DFT results

At the GW (G0W0 from PBE) level, h-BN (P63/mmc) shows a calculated band gap of 5.08 eV. Experimentally, it has a band gap of 5.9 eV (hexagonal, direct). At the r²SCAN level, C16 RhZr2 (-0.75% biaxial strain parallel to (001)) shows a strain normal to the (001) plane of 0.843 %. According to PBEsol, MgIr6Ga6 (P6/mmm) has a density of states within about 0.4 eV of the Fermi level of 0.620 states/eV per atom. At the PBE level, AsGaInN (Pmm2) shows a density of 5.842 g/cm³, a mean distance to the nearest neighbour of 2.207 Å, a lattice constant a of 3.582 Å, a lattice constant b of 3.901 Å, a lattice constant c of 5.562 Å and a mean distance from the N site to its 4 nearest neighbours of 2.160 Å. At the PBE level, Cu5Mn (P2/m) (+1.5% uniaxial strain parallel to [001]) shows a volume of 12.4 Å³ per atom. At the r²SCAN level, As3F3Ga2In2 (R3) (remark: doubtful: it includes the strain energy of another functional's geometry) shows a formation energy of -0.96 eV per atom. At the PET-OMAD-S (machine-learned potential) level, B2InN3 (Cmc21) (+1.5% biaxial (100) strain at constant perpendicular cell length) (remark: without LO-TO splitting) shows a highest zone-center phonon of 998 cm⁻¹. At the revPBE level, Ge3Ni2 (P-3m1) shows a density of states within about 0.2 eV of the Fermi level of 0.566 states/eV per atom. At the r2SCAN+rVV10 level, rock-salt PbSe (Fm-3m) (started as rocksalt) shows an energy relative to the Cmcm structure of -34.21 meV/atom. According to PBEsol, ordered HfGe0.5Si0.5O4 (I-4m2) has a volume of 11.3 Å³ per atom. According to PBE+rVV10L, Co3Pd3In2Sn2 (Pmm2) (on the lattice of Co3Pd3In2Bi2) has a density of states within about 0.2 eV of the Fermi level of 0.902 states/eV per atom, a spin polarisation near the Fermi level of -38.44 % and a largest spin moment on one atom of 1.324 μB. According to MACE-MPA-0 (machine-learned potential), B3Ga3Gd (R3m) has a formation energy of 0.15 eV per atom. At the LDA level, F2Hg (P42/mnm) (remark: doubtful: it relaxed to a cell whose proportions differ from the given one's by over 8%) shows a volume of 15.5 Å³ per atom. When F2Hg (Fm-3m) is measured, the volume is 14.17 Å³/atom (diffraction). According to r2SCAN+D3(BJ), MoS4Sn (P-6m2) has a volume of 20.0 Å³ per atom. At the PBE+D3(BJ) level, Sb2Te3 (R-3m) shows a density of 6.614 g/cm³, a mean distance to the nearest neighbour of 3.035 Å, a lattice constant a of 4.274 Å, a lattice constant c of 29.81 Å and a mean distance from the Sb site to its 6 nearest neighbours of 3.078 Å. In experiments on Sb2Te3 (R-3m), the density is 6.44 g/cm³ (tetradymite) and a = 4.25, c = 30.4 Å (tellurantimony, tellurobismuthite type). At the PBEsol level, PtNiTe2 (P-3m1) (+0.75% uniaxial strain along [1-100]) shows a density of states within about 0.2 eV of the Fermi level of 0.648 states/eV per atom. According to HSE06@PBE, ordered RuGe0.75Si0.25 (R3) (+2% biaxial strain parallel to (0001)) (remark: doubtful: the step to a band edge, which was taken from another method's bands, may not hold here) has a calculated smallest direct gap of 0.289 eV. At the PBE level, Hf2TiNbN4 (Pmn21) shows a density of states within about 0.4 eV of the Fermi level of 0.363 states/eV per atom. According to PET-MAD-S 1.6+D3(BJ) (machine-learned potential), ordered GaTe0.5Se0.5 (P63mc) (+3% biaxial (0001) strain at constant perpendicular cell length) has an energy relative to the unstrained cell of 14.86 meV/atom and a mean in-plane stress, positive in tension of 2.759 GPa. According to PBE, In6LaMn3 (P21/m) has a volume of 22.5 Å³ per atom. According to WC, PdCuIn4 (I422) has a volume of 19.8 Å³ per atom. At the GLLB-SC level, NaNbO3 (Amm2) shows an electron effective mass of 0.60 electron masses. At the LDA level, Si4Ta3Zr (Pmm2) shows a lattice constant a of 3.384 Å, a lattice constant b of 7.840 Å, a lattice constant c of 4.796 Å, a density of 9.741 g/cm³, a mean distance to the nearest neighbour of 2.629 Å and a shortest distance from Si to its first shell of neighbours of 2.609 Å. According to PBE, TiSn3O8 (P2) has an electron effective mass of 0.29 electron masses. At the PBE0 level, 2H-Se2W (P63/mmc) (+1% uniaxial strain parallel to [11-20]) shows a calculated smallest direct gap of 2.669 eV. As measured, unstrained Se2W (2H, P63/mmc) has a smallest direct gap of 1.73 eV. According to LDA, PdPTe (Cm) (+2% uniaxial strain along [100]) has a calculated band gap of 0.00 eV. According to PBE+D3, BaHg (Pm-3m) (lattice fixed to that of SrHg) has a density of states within about 0.2 eV of the Fermi level of 0.631 states/eV per atom and a mean Fermi velocity of 7.433 10⁵ m/s. At the PBE level, Ge3SSeTe (Cm) shows an electron effective mass of 0.20 electron masses. According to PBE, CaSnO2 (R3m) has a calculated band gap of 1.83 eV. According to LDA, bronze-phase O2Ti (+2.4% biaxial (001) strain at constant perpendicular cell length) has an energy relative to the unstrained cell of 19.51 meV/atom and a mean in-plane stress, positive in tension of 10.60 GPa. According to PBE, Ba2NbO6Sn (P4/mmm) (at p = 15 GPa) has a lattice constant a of 4.041 Å, a lattice constant c of 8.127 Å, a density of 7.286 g/cm³, a mean distance to the nearest neighbour of 2.182 Å, a shortest distance from Nb to its first shell of neighbours of 2.000 Å and a longest distance from Nb to its first shell of neighbours of 2.021 Å. According to WC, ordered CuS0.5Se0.5 (P-6m2) (at p = 6 GPa) has a density of states within about 0.4 eV of the Fermi level of 0.318 states/eV per atom.